{"compound": "trigonal Ag2TcZn", "space_group": "P-31m", "method": "r²SCAN", "volume per atom [Å^3/atom]": 15.6}
{"compound": "cubic AcCuO3", "space_group": "Pm-3m", "method": "r²SCAN", "volume per atom [Å^3/atom]": 12.0}
{"compound": "tetragonal SiW9", "space_group": "P4/nmm", "method": "r²SCAN", "volume per atom [Å^3/atom]": 15.5}
{"compound": "monoclinic ordered Ge0.625Si0.375O2", "space_group": "C2", "method": "r²SCAN", "volume per atom [Å^3/atom]": 14.4}
{"compound": "LiNbO3-type LiOsO3", "space_group": "R3c", "method": "r²SCAN", "volume per atom [Å^3/atom]": 9.8}
{"compound": "tetragonal Cr8FeSi3", "space_group": "P4_2/mmc", "method": "r²SCAN", "volume per atom [Å^3/atom]": 11.3}
{"compound": "trigonal AlNZn", "space_group": "P3m1", "method": "r²SCAN", "volume per atom [Å^3/atom]": 12.3}
{"compound": "monoclinic Ba2Sc2Se5", "space_group": "C2/c", "method": "r²SCAN", "volume per atom [Å^3/atom]": 29.8}
{"compound": "orthorhombic Ga2Ge2Ta", "space_group": "Pmma", "method": "r²SCAN", "volume per atom [Å^3/atom]": 17.8}
{"compound": "orthorhombic CoFe2Si", "space_group": "Cmcm", "method": "PBEsol", "volume per atom [Å^3/atom]": 10.6}
{"compound": "trigonal Sb4Si", "space_group": "P-3m1", "method": "r2SCAN+rVV10", "volume per atom [Å^3/atom]": 28.8}
{"compound": "K2Nb3VO11", "space_group": "P1", "method": "r²SCAN", "volume per atom [Å^3/atom]": 12.2}
{"compound": "rhombohedral FeHfMgO6V", "space_group": "R3", "method": "r2SCAN+U", "volume per atom [Å^3/atom]": 10.8}
{"compound": "zircon-type YAsO4", "space_group": "I41/amd", "experiment": "volume 12.40 Å³/atom (diffraction)", "method": "r²SCAN", "volume per atom [Å^3/atom]": 13.1}
{"compound": "tetragonal CeGe2Ti", "space_group": "P4/mmm", "method": "r²SCAN", "volume per atom [Å^3/atom]": 21.4}
{"compound": "monoclinic HfO6W2", "space_group": "P2_1/c", "method": "r²SCAN", "volume per atom [Å^3/atom]": 11.4}
{"compound": "tetragonal GaO5ScSi", "space_group": "P4mm", "method": "r²SCAN", "volume per atom [Å^3/atom]": 11.2}
{"compound": "Ag2Fe2ZrO5", "space_group": "P1", "method": "r2SCAN+U", "volume per atom [Å^3/atom]": 12.7}
{"compound": "trigonal Ir3Mn2Zr", "space_group": "P-3m1", "method": "r²SCAN", "volume per atom [Å^3/atom]": 15.3}
{"compound": "monoclinic Se5Zr3", "space_group": "C2/m", "method": "r2SCAN+rVV10", "volume per atom [Å^3/atom]": 24.0}
{"compound": "monoclinic BiSe5Sr2Y", "space_group": "C2/m", "system": "no spin", "method": "r²SCAN", "volume per atom [Å^3/atom]": 31.5}
{"compound": "monoclinic CoNa2NiO4", "space_group": "C2/c", "method": "r²SCAN", "volume per atom [Å^3/atom]": 9.4}
{"compound": "rhombohedral BiMgNi2", "space_group": "R3m", "method": "r2SCAN+rVV10", "volume per atom [Å^3/atom]": 17.9}
{"compound": "orthorhombic O4PdSc2", "space_group": "Pbcn", "method": "r²SCAN", "volume per atom [Å^3/atom]": 11.9}
{"compound": "PbO2", "space_group": "Fm-3m", "experiment": "PbO2 (P42/mnm): volume 13.88 Å³/atom (diffraction)", "method": "r²SCAN", "volume per atom [Å^3/atom]": 12.5}
{"compound": "hexagonal Ba7H12", "space_group": "P-6", "method": "r²SCAN", "volume per atom [Å^3/atom]": 19.8}
{"compound": "monoclinic Au2Mn2O5", "space_group": "C2/m", "method": "r2SCAN+U", "volume per atom [Å^3/atom]": 14.1}
{"compound": "monoclinic GaIrO5Ti", "space_group": "Cc", "method": "r2SCAN+U", "volume per atom [Å^3/atom]": 10.5}
{"compound": "monoclinic O5RuW", "space_group": "C2/m", "method": "r2SCAN+rVV10", "volume per atom [Å^3/atom]": 14.1}
{"compound": "AgGeSiTe4", "space_group": "P2/c", "system": "no spin", "method": "r2SCAN+rVV10", "volume per atom [Å^3/atom]": 31.5}
{"compound": "orthorhombic Mg2N4SiZn2", "space_group": "Pca2_1", "method": "r²SCAN", "volume per atom [Å^3/atom]": 11.8}
{"compound": "SrSc3As3", "space_group": "C2/m", "method": "r²SCAN", "volume per atom [Å^3/atom]": 23.7}